[r²SCAN] beta-B₂O₃: modulus of rigidity (G) = 171 GPa, elastic modulus (E) = 386 GPa, ν = 0.13, ρ = 3.10 g/cm3, bulk modulus B = 170 GPa, elastic anisotropy (universal index) = 0.25 [observed: density = 3.11 g/cm³ (B2O3-II), bulk modulus = 169 GPa (powder, synchrotron X-ray diffraction in a diamond anvil cell); B2O3 (amorphous): shear modulus = 6.4 GPa (solid-like (unrelaxed) modulus of the glass), Young's modulus = 17 GPa, Poisson's ratio = 0.273 (glass)]